compound & space group & system & theory & result & observed \\
\hline
LiMn$_{4}$O$_{8}$ & Cm & - & r2SCAN+U & largest atomic moment 3.33 μB; magnetisation 0.43 T; lead of parallel spins over the best other order -7 meV per magnetic atom & - \\
RbFeBr$_{3}$ & I4/mcm & - & a test of r2SCAN's magnetic order (no splitting calculated) & mean altermagnetic splitting in HSE06 0.000 eV & - \\
TlAgCdSe$_{2}$ & P2/m & - & r2SCAN+rVV10 & energy of formation -0.44 eV/atom & - \\
Ca$_{6}$ScPt$_{3}$ & P6$_{3}$mc & - & DFT-PBE & energy of formation -0.73 eV/atom & - \\
LiFeF3 & P-1 & - & DFT-PBE & computed band gap 0.72 eV & - \\
Be$_{7}$B$_{40}$C & P1 & - & DFT-r2SCAN & energy of formation -0.08 eV/atom & - \\
ruthenium diselenide & I$\bar{4}$2d & - & DFT-HSE06 & computed band gap 0.00 eV & RuSe2 (pyrite, Pa-3): optical gap 1.0 eV (polycrystal) \\
HfWC$_{2}$ & P6$_{3}$/mmc & non-spin-polarized & DFT-r2SCAN & volume 11.2 Å³/atom & - \\
antipolar orthorhombic zirconium(IV) oxide & - & - & DFT-HSE06 & computed least direct gap 5.56 eV; density 6.09 g/cm³; energy above competing phases 19 meV/atom & ZrO2 (monoclinic, P21/c): smallest direct gap 5.3 eV (electron energy loss spectroscopy), density 5.83 g/cm³ (theoretical (fully dense)) \\
LiLu & Pm$\bar{3}$m & - & DFT-r2SCAN & net moment 0.00 μB/atom & - \\
Bi$_{3}$Te$_{3}$BrCl$_{2}$ & P6$_{3}$cm & - & r2SCAN+rVV10 & energy of formation -0.66 eV/atom & - \\
SrCuTeF & P4/nmm & - & r2SCAN+rVV10 & energy of formation -2.14 eV/atom & - \\